First-principles data

Task: estimate the DFT-LDA result for the (010) facet of ordered Sn0.5Ge0.25Si0.25 (Cm, #8) (5.5 Å thick) (remark: doubtful: it includes the strain energy of another functional's geometry).
Answer: surface formation energy 0.5 J/m2

Q: What does HSE give for the point defect Se_S in B1 strontium monosulfide (on 1 of 27 sublattice sites)?
A: The calculated maximum bandgap in the neighbourhood of the Fermi energy is 3.460 eV and the calculated energy gap between occupied and unoccupied states is 3.460 eV.
In experiments on undoped SrS (Fm-3m), the band gap is 4.32 eV (an indirect gap, at an unstated temperature).

Q: What does HSEsol give for ordered Tl2CTe0.5Se0.25S0.25 (R3m, #160)?
A: The calculated band gap Eg is 0.0 eV.

Q: What does PBE0 give for a neutral Ge-on-Si antisite (site 2 of 5) in Sn4Ge3Si5 (Cm) (36-atom cell)?
A: The calculated maximum bandgap in the neighbourhood of the Fermi energy is 1.318 eV.

Q: What does r2SCAN+rVV10 give for WTi (Cmmm, #65)?
A: The density of electronic states g(E) within roughly 0.2 eV on either side of the Fermi level is 1.272 states/eV per atom and the ⟨vF⟩ is 4.264 10⁵ m/s.

Task: estimate the r2SCAN+rVV10 result for the point defect Sb_Zr in ordered Zr0.5Ti0.5S1.5Se0.5 (P3m1, #156) (on 1 of 4 sublattice sites) (remark: doubtful: it includes the strain energy of another functional's geometry).
Answer: ΔE_sub 5.2 eV

Task: estimate the PBE0 result for the neutral point defect Se_Mo in MoSSe (P-3m1, #164) (24 atoms per supercell) (remark: doubtful).
Answer: calculated maximum bandgap in the neighbourhood of the Fermi energy 1.185 eV
Measurements on MoSSe (Janus 1H monolayer, P3m1) find an optical gap of 1.75 eV (monolayer, 77 K, photoluminescence).

Q: What does GGA-PBE give for the (11-20) surface of trigonal BaSi2 (P-3m1) (6.1 Å film)?
A: The WF is 3.2 eV.

Task: estimate the HSE06@PBE result for the (001) facet of cotunnite-type barium dichloride (18.7 Å thick).
Answer: electron affinity χ 1.1 eV

Task: estimate the r²SCAN result for the neutral point defect Vac_Y in Y3SiF5 (P-62m, #189) (27-atom host supercell, chemical potentials taken from the elemental phases) (remark: doubtful: it includes the strain energy of another functional's geometry).
Answer: energy of formation 2.4 eV

Q: What does PET-OMAD-S+D3(BJ) (machine-learned potential) give for a sheet of γ-GaSe (R3m) (2 layers)?
A: The cleaving energy is 0.5 J/m2.

Q: What does GGA-PBE give for the (010) facet of ordered NbAs0.5P0.5 (Imm2, #44) (3.4 Å thick) (remark: doubtful: it includes the strain energy of another functional's geometry)?
A: The surface formation energy is 1.8 J/m2.

Task: estimate the GGA-PBE result for InAlP2 (P3m1).
Answer: atomic volume 23 A^3/atom

Q: What does GGA-PBE give for the (10-10) surface of Ba2TiNbS6 (P-3m1) (17.5 Å film)?
A: The WF is 3.7 eV.

Q: What does PET-OMat-S (machine-learned potential) give for Co4Fe (C2/m, #12)?
A: The atomic volume is 11 A^3/atom.

Q: What does WC give for the point defect Zn_Ga in GaReBe4 (F-43m, #216) (on 1 of 4 sublattice sites)?
A: The density of electronic states g(E) within roughly 0.4 eV on either side of the Fermi level is 0.465 states/eV per atom.